Simulation summary

[WC] infinite-layer NiLaO₂, ε_biax = -3% in the (100) plane: electronic density of states near the Fermi level (within about 0.2 eV) = 0.320 states/eV per atom, mean Fermi velocity ⟨vF⟩ = 4.838 10⁵ m/s, largest local magnetic moment (spin contribution) = 0.000 μB, E_strained − E_unstrained = 24.85 meV/atom, mean in-plane stress σ∥ (positive = tensile) = -11.12 GPa
[r²SCAN+D3(BJ)-ATM] GaZn₂CsSe₄ (I222): average volume per atom = 30.1 A^3/atom
[HSE] CuSr (R-3m), -1% strain applied along the [0001] axis: average volume per atom = 32.1 A^3/atom
[r²SCAN] MnSrBaTeO₆ (F-43m) (remark: not the ground state): total magnetic moment per atom = 0.50 μB per atom
[HSE12] LaPt2Ge2 (I4/mmm): calculated energy gap = 0.00 eV; vs lab value: LaPt2Ge2 (P21/c): band gap = 0 eV (a metal, no gap)
[r²SCAN] ordered MgIn₀.₅Ga₁.₅O₄ (R-3m): average electron effective mass = 0.29 m_e
[r²SCAN+D3(BJ)] Sr₄SeSBr₄ (C2/m): hole eff. mass (directional harmonic avg.) = 1.057 m_e, highest zone-center phonon frequency of the computed cell = 212.4 cm⁻¹, alloy formation enthalpy from the R-3m parent compounds Sr₂SeBr₂ and Sr₂SBr₂ = 2.412 meV/atom
[PET-OMat-S (machine-learned potential)] PbSnTeSe (P21/m), +3.6% shear strain between [100] and [010]: lowest ω_opt(Γ) (< 0 if imaginary) = -31.66 cm⁻¹
[mTASK] ordered Ga₀.₈Al₀.₂P (I-4) (remark: doubtful): average electron effective mass = 0.31 m_e
[r²SCAN] GaSrPO (P3m1): lowest ω_opt(Γ) (< 0 if imaginary) = 107.8 cm⁻¹, κl,avg (300 K) = 9.790 W/mK, κL (⊥ c, 300 K) = 10.73 W/mK, c-axis lattice thermal conductivity at 300 K = 7.918 W/mK, isotopically pure lattice thermal conductivity κ_pure at 300 K, averaged over x, y and z = 9.906 W/mK
[MACE-MPA-0 (machine-learned potential)] Cs₃TeO₄Cl (P-43m): B0 = 12 GPa
[r²SCAN] GaPt₂Al₄Si (P-6m2): calculated energy gap = 0.00 eV
[PET-OMAD-S (machine-learned potential)] RuV₅ (Cmmm), ε_biax = +0.75% in the (100) plane: E_strained − E_unstrained = 1.148 meV/atom, mean in-plane stress σ∥ (positive = tensile) = 1.881 GPa
[r²SCAN+rVV10] ordered Mg₀.₇₅Cd₀.₂₅O (P4/mmm): calculated direct gap Eg,dir = 3.420 eV
[WC] PdHf (P2₁/m) (remark: doubtful: it includes the strain energy of another functional's geometry): formation energy per atom = -0.69 eV per atom; vs lab value: PdHf (Cmcm): formation enthalpy = -134.8 kJ/mol (high-temperature mixing calorimetry at 1400 K)
[r²SCAN] Al₄N₃P (Cm): average volume per atom = 12.6 A^3/atom
[GGA-PBEsol] CaFr₂Te₂ (Ibam): average volume per atom = 49.6 A^3/atom
[PET-OMat-S (machine-learned potential)] ordered GaP₀.₂₅As₀.₂₅Sb₀.₅ (Pmm2): B0 = 54 GPa
[PET-MAD-S 1.6+D3(BJ) (machine-learned potential)] HgBe₃S₃Se (R3m): average volume per atom = 17.1 A^3/atom
[PET-OMat-S (machine-learned potential)] OsLaSi₃ (I4mm), ε_biax = -3% in the (001) plane (remark: without LO-TO splitting): highest optical phonon frequency at Γ = 409 cm⁻¹
[BEEF-vdW] Ru₂YLaSi₂ (P4mm): formation energy per atom = -0.78 eV per atom
[PET-OMat-S (machine-learned potential)] Ni₂CuLa₂ (Immm) (remark: without LO-TO splitting): highest optical phonon frequency at Γ = 182 cm⁻¹
[B3LYP] AuNO₂F₆ (P2/m), under an applied pressure of 0.5 GPa: calculated energy gap = 4.30 eV
[r²SCAN] ordered Hf₀.₅Zr₀.₅O₂ (Pmn2₁), -3% strain applied along the [100] axis: unit-cell edge length a = 3.233 Å, lattice parameter b = 5.601 Å, lattice constant c = 6.535 Å, D_calc = 9.365 g cm⁻³, mean distance to the closest neighbouring atom = 2.146 Å, min. Hf–1NN distance = 2.106 Å